Simulation summary

Mn2S2Se, ultrathin sheet, using the Ti2S2Se cell parameters by DFT (PBEsol) (remark: doubtful: the average over energy may be far from the value at the Fermi level itself, and can even change the other way) -> spin polarisation near the Fermi level 66.82 %
rock-salt VC [Fm-3m], +2% biaxial strain in the (001) plane by PET-OMat-S (machine-learned potential) -> lowest optical phonon at the zone centre (negative if imaginary) 502.3 cm⁻¹
ordered Ge0.25Si0.75 [P21/m, #11], under 3 GPa by PET-OMat-S (machine-learned potential) -> volume 20.4 Å³ per atom
GaAlAsBi [Pmm2, #25], +2% [001] uniaxial strain by PBEsol+D3(BJ) -> calculated band gap 0.00 eV
Mg2CaSb2 [P-3m1, #164] by WC -> shear modulus (Hill average) 27.86 GPa, Young's modulus (Hill average) 68.48 GPa, elastic constant C11 82.81 GPa, elastic constant C12 28.59 GPa, elastic constant C13 22.65 GPa
RuCo2PdSi8 [P2/m] by MACE-MPA-0 (machine-learned potential) -> formation energy -0.37 eV per atom
Ni4LaSr2O8 [Amm2, #38] by PBE+U -> volume 13.8 Å³ per atom
Pb5C4Ge [R3m, #160], under 6 GPa by TPSS -> calculated band gap 0.00 eV
rocksalt SiC [Fm-3m, #225] by MACE-MPA-0 (machine-learned potential) -> formation energy 0.49 eV per atom [experiment: SiC (phase not stated): formation enthalpy = -65.3 kJ/mol (298 K)]
Ba2TiTaO6 [P4/mmm], +1% biaxial strain in the (001) plane by MACE-MPA-0 (machine-learned potential) -> energy relative to the unstrained cell 2.619 meV/atom, mean in-plane stress, positive in tension 2.990 GPa
NiTiGeSi [Pm, #6] by DFT (PBEsol) -> formation energy -0.46 eV per atom
YKS2 [R-3m, #166], using the KBiS2 cell parameters by DFT (PBE) -> lowest optical phonon at the zone centre (negative if imaginary) 85.00 cm⁻¹, mean electronic relative permittivity 4.659, long-wavelength refractive index (mean over directions) 2.158, birefringence (extraordinary less ordinary index) -0.290
Cu2Mg [P6/mmm, #191], using the LaCu2 cell parameters by DFT (r2SCAN) -> density of states within about 0.2 eV of the Fermi level 0.351 states/eV per atom, mean Fermi velocity 9.938 10⁵ m/s
ordered Hf0.75Ti0.25Se2, ultrathin sheet by r2SCAN+SOC -> ionization potential 5.40 eV
cubic perovskite TiSrO3 by WC -> volume 11.9 Å³ per atom [experiment: volume = 11.85 Å³/atom (diffraction)]
ordered CuIn0.5Ga0.5O2 [P-3m1, #164], +2% [0001] uniaxial strain by DFT (r2SCAN) -> calculated smallest direct gap 1.343 eV